DFT results

Q: What does r2SCAN+rVV10 give for a (10-1)-oriented surface of SnGeTe₂ (space group Pm, #6)?
A: The surface energy is 0.4 J/m².

Q: What does r2SCAN give for the yttrium copper oxide Y₂CuO₄ (space group I4/mmm, #139)?
A: The volume is 12 Å³ per atom.

Q: What does r2SCAN give for MoBe₃ intermetallic (space group Pm-3m, #221)?
A: The density is 5.09 g/cm³, the cohesive energy is 4.48 eV/atom and the states at Fermi level is 0.176 per eV per atom.

Q: What does r2SCAN give for Mn₂Ni₃Ga intermetallic (space group Cmmm, #65)?
A: The volume is 12 Å³ per atom.

Q: What does r2SCAN give for the lutetium copper oxide Lu₃CuO₅ (space group P2₁/m, #11)?
A: The volume is 14 Å³ per atom.

Q: What does r2SCAN+rVV10 give for the gallium titanium sulfide Ga₂TiS₅ (space group C2/m, #12)?
A: The magnetic moment is 0.0 μB per atom.

Task: estimate the r2SCAN result for the lanthanum aluminum silicide LaAl₄Si₃ (space group P-1, #2).
Answer: volume 21 Å³ per atom

Q: What does r2SCAN+rVV10 give for the (10-1) surface of CsFeSe2 (space group C2/c)?
A: The surface energy is 0.4 J/m².

Q: What does r2SCAN give for Li₂MgTi₃Sb₂Te₃ (space group R3m, #160)?
A: The shear modulus is 30 GPa and the Young's modulus is 76 GPa.

Task: estimate the r2SCAN result for Fe2Ga3Al5 (space group Cmcm).
Answer: largest atomic moment 1.10 μB, magnetisation 0.00 T and size of the spin polarisation at Fermi level 0.00 %

Q: What does r2SCANh give for Cd₂(SeO₃)(SeO₄) (space group Cm, #8)?
A: The volume is 16 Å³ per atom.

Q: What does r2SCAN give for Mg₃Co₂ intermetallic (space group P4₁32, #213)?
A: The density is 4.06 g/cm³, the energy above competing phases is 100 meV/atom, the cohesive energy is 2.82 eV/atom and the states at Fermi level is 0.48 per eV per atom.

Q: What does PBEsol+DMFT at 600 K with a fixed double counting give for La₈Fe₄Ti₄As₃N₁₂S (space group P4mm, #99) (double counting: fixed, bands: pbesol, kelvin: 600)?
A: The magnetic ions' share of the states at the poorer edge of the gap by DMFT, taken as 0 if there is no gap or a wide band sets it is 0.00 %.

Q: What does r2SCAN+rVV10 give for AgCuPO₄ (space group P2₁/c, #14)?
A: The largest atomic moment is 0.69 μB, the magnetisation is 0.00 T and the lead of parallel spins over the best other order is -13.7 meV per magnetic atom.

Task: estimate the r2SCAN result for Mn6N (space group C2/m).
Answer: bulk modulus 85 GPa

Task: estimate the r2SCAN result for PdGa intermetallic (space group Pnma, #62) (NSP calculation).
Answer: theoretical band gap 0.0 eV

Task: estimate the PBEsol result for TiNbMn4 (space group P63mc).
Answer: volume 12 Å³ per atom

Q: What does r2SCAN+U give for the calcium zinc cobalt oxide Ca₃ZnCoO₆ (space group R-3c, #167)?
A: The shear modulus is 68 GPa and the Young's modulus is 176 GPa.

Task: estimate the HSE06 fit to orders, Monte Carlo result for the bismuth ruthenium oxide Bi₃RuO₇ (space group C222₁, #20) (remark: classical, and 352 K with the quantum factor).
Answer: Néel temperature by the fit to orders in HSE06 211 K

Task: estimate the r2SCAN result for NiGa intermetallic (space group P6/mmm, #191).
Answer: formation energy -0.4 eV per atom
Experiment gives NiGa (Pm-3m) a formation enthalpy of -89.81 kJ/mol (powder, 298 K, direct synthesis calorimetry).

Task: estimate the r2SCAN result for Zn₂GaAsN₄ (space group I-42m, #121).
Answer: formation energy -0.2 eV per atom

Q: What does r2SCAN give for Sc2Fe3Co (space group R-3m)?
A: The largest atomic moment is 2.62 μB, the magnetisation is 0.91 T, the size of the spin polarisation at Fermi level is 19 % and the lead of parallel spins over the best other order is 202 meV per magnetic atom.

Q: What does r2SCAN give for the lithium magnesium vanadium nitride Li₂₃Mg₆V₃N₁₆ (space group I-43m, #217)?
A: The volume is 10 Å³ per atom.

Q: What does r2SCAN give for YSi5 (space group P2/m)?
A: The density is 3.10 g/cm³, the energy above competing phases is 46 meV/atom, the cohesive energy is 4.85 eV/atom and the states at Fermi level is 0.16 per eV per atom.

Task: estimate the r2SCAN result for a (10-11)-oriented surface of hafnium oxide Hf₃O (space group R-3c, #167).
Answer: work function 3.2 eV

Task: estimate the AFQMC on cohesion (with the RPA's size correction) result for the magnesium molybdenum oxide MgMoO₄ (space group F-43m, #216).
Answer: cohesive energy by AFQMC 5.47 eV per atom and share of the cohesive energy that comes from correlation 48 %

Q: What does r2SCAN give for the (21-30) surface of HfNbMn3Zn (space group P63mc)?
A: The surface energy is 2.2 J/m².

Task: estimate the r2SCAN+U result for the mercury nickel oxide HgNi₆O₇ (space group P-3m1, #164).
Answer: largest atomic moment 1.67 μB, magnetisation 0.00 T and lead of parallel spins over the best other order -88 meV per magnetic atom

Task: estimate the HSE06 result for the gadolinium nickel oxide GdNiO₂ (space group C2/m, #12).
Answer: magnetic moment 0.0 μB per atom

Task: estimate the r2SCAN result for the yttrium tungsten nitride Y₂WN₄ (space group Pc, #7).
Answer: density 7.40 g/cm³, energy above competing phases 63 meV/atom and cohesive energy 6.42 eV/atom

Task: estimate the r2SCAN+rVV10 result for ScC3Bi4 (space group P4/mmm).
Answer: formation energy 0.6 eV per atom

Task: estimate the HSE06 result for Mg3Ti3O8 (space group C2/c).
Answer: mean altermagnetic splitting in HSE06 0.025 eV